MnCo7 intermetallic (P4/mmm) by DFT-PBE => density of states within about 0.2 eV of the Fermi level 1.410 states/eV per atom, spin polarisation near the Fermi level -27.22 %, largest spin moment on one atom 1.671 μB
LiNiAsO4 (I-4) by DFT-PBE => density 3.674 g/cm³, mean distance to the nearest neighbour 1.807 Å, lattice constant a 5.022 Å, lattice constant c 7.332 Å, mean distance from the Ni site to its 4 nearest neighbours 1.976 Å
SSe2Sn2Te, two-dimensional structure by DFT-PBE (remark: doubtful) => work function 5.47 eV
BaSr2O3 (barium strontium oxide) (P-3m1), -1% uniaxial strain along [0001] by DFT-PBEsol => lattice constant a 3.717 Å, lattice constant c 9.040 Å, density 5.535 g/cm³, mean distance to the nearest neighbour 2.605 Å, shortest distance from Ba to its first shell of neighbours 2.694 Å, longest distance from Ba to its first shell of neighbours 2.694 Å
LiAgIn2S4 (lithium silver indium sulfide) (I-4) by PET-OMAD-S (machine-learned potential) (remark: without LO-TO splitting) => highest zone-center phonon 359 cm-1
Al3AsP2 (Imm2), +1% uniaxial strain along [001] by GFN1-xTB (tight binding) => energy relative to the unstrained cell 0.433 meV/atom, uniaxial stress, positive in tension 0.656 GPa
disilver sulfide (Ag2S) (Cmcm), -2.4% biaxial strain in the (100) plane by DFT-PBE => energy relative to the unstrained cell 3.768 meV/atom, mean in-plane stress, positive in tension -1.329 GPa
thallium fluorosilicate (Tl2SiF6) (Fm-3m) by DFT (LDA) => mean electronic relative permittivity 2.683, long-wavelength refractive index (mean over directions) 1.638, birefringence (extraordinary less ordinary index) 0.000 [measured: refractive index = 1.546 (powder, at 589 nm, grain immersion in white light)]
TaNb3N4 (tantalum niobium nitride) (P-6m2) by PET-OMAD-S (machine-learned potential) => shear modulus (Hill average) 190.3 GPa, Young's modulus (Hill average) 471.6 GPa, elastic constant C11 527.0 GPa, elastic constant C12 175.5 GPa, elastic constant C13 158.1 GPa, elastic constant C33 687.3 GPa
Al2NP (P3m1) by MACE-MPA-0 (machine-learned potential) => formation energy -0.80 eV/atom
As4GaIn4P (I4mm), -4.5% uniaxial strain along [100] by DFT-PBE => lattice constant c 28.32 Å, density 6.434 g/cm³, mean distance to the nearest neighbour 2.735 Å, shortest distance from P to its first shell of neighbours 2.532 Å, longest distance from P to its first shell of neighbours 2.858 Å, mean transverse strain 1.675 %
Cs2PbO3 (cesium lead oxide) (Cmc2_1), at 2 GPa by DFT-PBEsol (remark: without LO-TO splitting) => highest zone-center phonon 586 cm-1
Sr2Pd2In intermetallic (C2/c), -0.8% uniaxial strain along [001] by DFT-r2SCAN => longest distance from Sr to its first shell of neighbours 3.884 Å
MnRuAs (manganese ruthenium arsenide) (P-62m) by DFT-PBEsol => density of states within about 0.2 eV of the Fermi level 0.512 states/eV per atom, spin polarisation near the Fermi level -28.84 %, largest spin moment on one atom 3.518 μB
B3Ga4P7 (Cm) by PET-OMAD-S (machine-learned potential) => formation energy -0.27 eV/atom
Mn2O8SSe (Amm2) by DFT-r2SCAN => volume 12.6 Å³/atom
C14 Fe2Ti by PET-OMat-S (machine-learned potential) => volume 12.7 Å³/atom [measured: volume = 12.89 Å³/atom (diffraction)]
RuCuAl4 intermetallic (P4/nmm), +1% biaxial strain in the (001) plane by DFT-PBE => strain normal to the (001) plane -0.970 %
ThHf2O6 (thorium hafnium oxide) (C2/m) by r2SCAN+D3(BJ) => mean electronic relative permittivity 4.008, long-wavelength refractive index (mean over directions) 2.002
B2 AlIr, -3% uniaxial strain along [111], other dimensions held by DFT-PBE (remark: doubtful) => density of states within about 0.2 eV of the Fermi level 0.223 states/eV per atom
CdHgS2 (cadmium mercury sulfide) (R3m), -2.4% biaxial strain in the (0001) plane by PET-OMAD-S (machine-learned potential) => energy relative to the unstrained cell 8.627 meV/atom, mean in-plane stress, positive in tension -2.273 GPa
FO2Sb (P4/mmm) by rSCAN => volume 14.5 Å³/atom
PbCl2, sheet, +1% uniaxial strain along a shortest lattice vector, other dimensions held by RPBE => electron affinity 4.19 eV
Li2NbSe2 (lithium niobium selenide) (P-4m2), +2.4% biaxial strain in the (001) plane, other dimensions held by rSCAN => density of states within about 0.2 eV of the Fermi level 0.768 states/eV per atom, energy relative to the unstrained cell 7.176 meV/atom, mean in-plane stress, positive in tension 2.256 GPa
WNiAl10 (P312) by DFT-PBE => density of states within about 0.4 eV of the Fermi level 0.483 states/eV per atom
AsBrV, two-dimensional structure by DFT-PBEsol => density of states within about 0.2 eV of the Fermi level 0.980 states/eV per atom, spin polarisation near the Fermi level 99.39 %, largest spin moment on one atom 0.960 μB
Cr2Se3 (R-3), +0.75% uniaxial strain along [0001] by DFT-PBEsol => volume 18.5 Å³/atom [measured: unstrained Cr2Se3 (R-3): volume = 19.49 Å³/atom (diffraction)]
Al2In2N3Sb (P3m1), -2% biaxial strain in the (0001) plane by rev-vdW-DF2 => calculated band gap 0.00 eV
vacancy-ordered double perovskite cesium hexachlorotellurate(IV) by HSE06@PBE => calculated smallest direct gap 3.637 eV
Ge2Pd6Si (P-62m), +3.6% biaxial strain in the (0001) plane, other dimensions held by DFT-PBE => mean distance to the nearest neighbour 2.588 Å, shortest distance from Si to its first shell of neighbours 2.500 Å, longest distance from Si to its first shell of neighbours 2.690 Å
CsRbPtCl6 (cesium rubidium platinum chloride) (F-43m), at 8 GPa by DFT-PBE => hole mass (harmonic mean over directions) 2.474 m_e
tetragonal BaTiO3 (P4mm), -2.4% uniaxial strain along [110] by GW (G0W0@PBE) => calculated smallest direct gap 3.792 eV [measured: unstrained BaTiO3 (tetragonal, P4mm): smallest direct gap = 3.13 eV (single crystal, 298 K, from k^2 extrapolation, optical absorption edge)]